DFT results

GGA-PBEsol run on Hf2V (P-3m1, No. 164), using the Hf2Ta cell parameters finished: density of states within about 0.2 eV of the Fermi level = 1.300 states/eV per atom
SCAN run on rhombohedral aluminum carbide (R-3m, No. 166), (0001) plane strained biaxially by +3% finished: volume = 12.0 Å³/atom; vs measured: unstrained Al4C3 (R-3m): volume = 11.42 Å³/atom (diffraction)
GGA-PBEsol run on KScPb2O6 (Amm2) finished: volume = 15.3 Å³/atom
GW (G0W0 from LDA) run on InNPSc (P3m1, No. 156) finished: calculated band gap = 1.75 eV